Simulation summary

Within PBE, Hf5NbN6 (space group C2/m) is found to have a theoretical band-gap energy of 0.00 eV.
Within PBE, CSi₃ (space group C2/m, No. 12) is found to have an atomic volume of 15.7 Å³/atom.
A neutral Ni self-interstitial in Ni₂₃B₆ (space group Fm3̄m, No. 225) (simulation box of 29 atoms) was studied in PBE, where its maximum host-atom displacement equals 0.133 angstrom.
Within PBEsol, a neutral Co-on-Fe antisite in FeCo₂PtNi₄ (space group P4̄m2, No. 115) (simulation box of 32 atoms) is found to have an average outward relaxation of the first-neighbor shell around the defect of -0.008 angstrom and a maximum host-atom displacement of 0.017 angstrom.
Within PBEsol, the (11-20) surface of InGaAlP3 (space group P3m1) (7.9 Å film) is found to have a CBM depth below vacuum of 4.20 eV.
Within PBE, the (100) face of ordered PdTe₀.₅Se₁.₅ (space group P2₁, No. 4) (12.1 Å slab) is found to have a theoretical band-gap energy of 0.51 eV.
The (100) surface of orthorhombic NiGe (space group Pnma) (5.3 Å film) was studied in PBEsol (remark: doubtful: it includes the strain energy of another functional's geometry), where its surface energy γ equals 1.99 J/m².
Within PBEsol, the (110) face of RuIr (space group P4/mmm, No. 123) (7.6 Å slab) is found to have a density of states N(E) averaged over approximately E_F ± 0.2 eV of 1.155 states/eV per atom.
Sr₂TiGeO₆ (space group Fm3̄m, No. 225) was studied in HSE03, where its theoretical widest DOS gap near the Fermi level E_F equals 4.212 eV and its theoretical E_LUMO − E_HOMO equals 4.212 eV.
Si substituting for As (site 1 of 3) in Ga3AlAs3Sb (space group Pmm2) (1 in 12) was studied in r2SCAN, where its cell length a equals 4.101 angstrom, its length of lattice vector b equals 4.044 angstrom, its unit-cell parameter c equals 11.67 angstrom, its avg. dopant–NN distance (4 neighbors) equals 2.410 angstrom and its relative change in volume per atom equals -0.167 %.
Within SCAN, TiInO₃ (space group R3c, No. 161) (remark: doubtful: it includes the strain energy of another functional's geometry) is found to have an enthalpy of formation of -2.44 eV per atom.
A neutral Cu vacancy (next to 4 Al and 8 Pt) in Pt5AgCu3Al3 (space group P2/m) (24-atom cell, from the pure elements) was studied in PBE (remark: doubtful: it includes the strain energy of another functional's geometry), where its formation enthalpy equals 0.88 eV.
A sheet of MnGaAlSe4 (space group R3m) (1 layer) was studied in MACE-MPA-0 (machine-learned potential) (remark: doubtful: it includes the strain energy of another functional's geometry), where its enthalpy of formation equals -0.55 eV per atom.
A sheet of Mo₄SeS₃Te₄ was studied in PBE+SOC (remark: doubtful), where its ionization energy equals 4.49 eV.
As measured, MgGeN2 (Pna21) has a band gap of 4.28 eV (film, optical transmittance). Within HSE06, magnesium germanium nitride (space group R3m, No. 160) is found to have a theoretical widest DOS gap near the Fermi level E_F of 1.448 eV and a theoretical E_LUMO − E_HOMO of 1.448 eV.
Within LDA, S substituting for P in BaCd2P2 (space group P-3m1) (1 in 12) (remark: doubtful: it includes the strain energy of another functional's geometry) is found to have a substitution energy of -0.63 eV.
Within PBE, ordered Zr₀.₂₅Ti₀.₇₅O₂ (space group C2/m, No. 12) is found to have an avg. distance from Ti to its 6 NNs of 1.986 angstrom.
The (110) face of WMoN (space group Imma, No. 74) (7.5 Å slab) was studied in MACE-MPA-0 (machine-learned potential), where its surface energy γ equals 2.35 J/m².
The (112̄0) face of GaAlO₃ (space group R3c, No. 161) (9.9 Å slab) was studied in PBEsol+D3 (remark: doubtful: it includes the strain energy of another functional's geometry), where its surface energy γ equals 2.24 J/m².
A sheet of GeSSe (space group P3m1, No. 156) (3 ML) was studied in PBE+D3(BJ), where its cleavage energy equals 0.38 J/m².
Al8PAs7 (space group Cm) was studied in MACE-MPA-0 (machine-learned potential), where its atomic volume equals 23.0 Å³/atom.
Within PBE, the (010) face of RhIrO₄ (space group Cmmm, No. 65) (12.7 Å slab) is found to have an electron work function of 6.14 eV.
Hf₂Nb₄B₂C₃ (space group C2, No. 5) was studied in PBE, where its theoretical band-gap energy equals 0.00 eV.
Within HSE06, the (110) surface of 3C-SiC (space group F-43m) (9.3 Å film, hydrogen-capped) is found to have a CBM depth below vacuum of 2.75 eV.
A sheet of Ge₂P₂Te (space group P3̄m1, No. 164) (2 ML) was studied in LDA, where its density of states N(E) averaged over approximately E_F ± 0.2 eV equals 0.384 states/eV per atom.
A Fe substitutional on Ir in A15 Ti₃Ir (1/8 substitution) was studied in PBE, where its cell length a equals 5.002 angstrom, its avg. dopant–NN distance (12 neighbors) equals 2.770 angstrom and its relative change in volume per atom equals -0.578 %.
Within r2SCAN, a neutral Mo vacancy in MoFe3 (space group P63/mmc) (24-atom cell, Mo-rich) (remark: doubtful: it includes the strain energy of another functional's geometry) is found to have a formation enthalpy of 0.38 eV.
Within PBEsol, Ta6SnSb (space group Pm-3) is found to have an alloy formation enthalpy from the Pm3̄n parent compounds Ta₃Sb and Ta₃Sn of -4.465 meV atom⁻¹.
A sheet of In4Ga2Se5S (space group Cm) (2 layers) was studied in HSE06@PBE (remark: doubtful), where its CBM depth below vacuum equals 4.24 eV.
Within MACE-MPA-0 (machine-learned potential), Rh₃Te₄ (space group C2/m, No. 12) is found to have an atomic volume of 22.7 Å³/atom.
The (110) face of ordered Sr₀.₅Ca₀.₅Te (space group P4/mmm, No. 123) (16.2 Å slab) was studied in r2SCAN, where its theoretical band-gap energy equals 2.17 eV.
The (112̄0) face of wurtzite Si₀.₅Ge₀.₅ (hydrogen-terminated film, 7.9 Å thick) was studied in HSE06@PBE, where its ionization energy equals 5.10 eV.